Calculations on KNO (space group #15) with HSE06 yield a calculated band gap of 4.91 eV. With HSE06+D3, we obtain for Hg2I3Cl (space group C2) a calculated band gap of 2.28 eV. With PBEsol, we obtain for NaAlS2 (space group #140) a calculated band gap of 3.16 eV. Calculations on HfO (space group #221) with r2SCAN yield a calculated band gap of 0.00 eV. Calculations on Pd3TlBiS2 (space group #166) with r2SCAN yield a calculated band gap of 0.00 eV. With HSE06, we obtain for Li2Cr2O7 (space group #12) a calculated band gap of 3.78 eV. With HSE06, we obtain for elpasolite Cs2NaYF6 a calculated band gap of 9.12 eV. With DD-r2SCANH with spin-orbit coupling, we obtain for 4H-PbI2 (space group #186) a calculated band gap of 2.55 eV. Experiment gives PbI2 (P63mc) a band gap of 2.39 eV (film, differential reflectance). Calculations on TlAuSe (space group #63) with HSE06 yield a calculated band gap of 1.03 eV. With PBE, we obtain for CaRhAlSi2 (space group #129) a calculated band gap of 0.00 eV. With HSE06, we obtain for Li3Zn2SbO6 (space group #12) a calculated band gap of 4.55 eV. Calculations on RbNaGe2I6 (space group #1) with HSE06 yield a calculated band gap of 2.50 eV.